crystal	space group	system	lab value	functional	remark	result
CdAgCu	I4mm	-	-	r²SCAN	-	electronic DOS in a window of about ±0.2 eV centered on the Fermi energy 0.261 states/eV per atom; ħω_p (directional average) 8.946 eV; free-carrier plasma energy in the ab plane 9.207 eV; c-axis unscreened plasma energy 8.400 eV; directionally averaged resistivity–mean free path product 8.460 10⁻¹⁶ Ω m²; in-plane ρλ product 8.036 10⁻¹⁶ Ω m²
AlB2	P6/mmm	+1.2% uniaxial strain along [11-20]	unstrained AlB2 (hexagonal AlB2-type, P6/mmm): highest zone-centre phonon 980 cm⁻¹ (Raman scattering)	PBEsol	without LO-TO splitting	maximum zone-center phonon frequency (no LO-TO splitting) 979 cm-1